Crystal	Symmetry	expt.	Theory	Result
Li2BaSnSe4	I-42m	band gap = 2.18 eV (powder)	DFT (PBE)	calculated band gap 1.60 eV
TcSi2	I4/mmm	-	r2SCAN meta-GGA	volume 12.9 Å³/atom